First-principles data

Q: What does r2SCAN-L give for YInO₃ (Pnma) (6 GPa)?
A: The volume is 12.6 Å³ per atom.
When YInO3 (P63cm) at ambient pressure is measured, the volume is 13.86 Å³/atom (diffraction).

Q: What does PBEsol+DMFT give for MnTiF₆ (Fm3̄m) (uniaxial [111] strain of -1%)?
A: The largest lasting moment of a d shell in the paramagnet is 4.905 μB and the largest instantaneous moment of a d shell is 4.914 μB.